PET-OMAD-S (machine-learned potential) gives rutile-type ZrO₂ a mean atomic volume of 13 A^3/atom. Experiment gives ZrO2 (P21/c) a volume of 11.73 Å³/atom (298 K, diffraction).
HSE predicts that HfSe₂ (space group P6₃mc) has a theoretical min. direct gap of 2.223 eV. When HfSe2 (1T, P-3m1) is measured, the smallest direct gap is 2.02 eV (reflectivity).
SevenNet-l3i5 (machine-learned potential) predicts that SrCaZnN₂ (space group I4mm) has a C44 of 21.87 GPa, a Poisson's ratio (Hill) of 0.295, a polycrystalline longitudinal sound velocity of 5.131 km/s, an aggregate shear-wave velocity V_S of 2.768 km/s and an elastic-constant Debye temperature T_D of 351.2 K.
r²SCAN50 gives Li2InAlS4 (space group I-42m) a theoretical band-gap energy of 6.2 eV.
PET-OMAD-S+D3(BJ) (machine-learned potential) gives YSc₂InN₄ (space group P4mm) (+0.75% (001) biaxial strain) a mean atomic volume of 12 A^3/atom.
PBEsol+SOC predicts that CoCu₅ (space group P4/mmm) (in the unit cell of CoPt₅) has a theoretical band-gap energy of 0.0 eV.
MACE-MPA-0 (machine-learned potential) gives Pd₃In (space group Pm3̄m) (remark: without LO-TO splitting) a highest-frequency Γ mode without LO–TO splitting of 172 cm⁻¹.
GGA-PBEsol predicts that ZrTiTa2Ge2 (space group I4mm) has a mean atomic volume of 17 A^3/atom.
HISS gives Au₂Zn (space group Cmc2₁) a theoretical band-gap energy of 0.0 eV.
r²SCAN predicts that cubic antiperovskite Sr₃SnO (-0.8% [001] uniaxial strain) has a ΔE vs. the undeformed cell of 0.457 meV/atom and an axial stress under uniaxial loading (tensile positive) of -0.658 GPa.
PET-MAD-S 1.6 (machine-learned potential) gives ordered ZnS₀.₅Te₀.₅ (space group P3m1) a lowest zone-center optical phonon frequency (negative if imaginary) of 31.05 cm⁻¹.
vdW-DF-cx predicts that VTi₂SiC₄ (space group P3m1) (-1% [112̄0] uniaxial strain) has a density of states within about 0.2 eV of the Fermi energy of 0.346 states/eV per atom.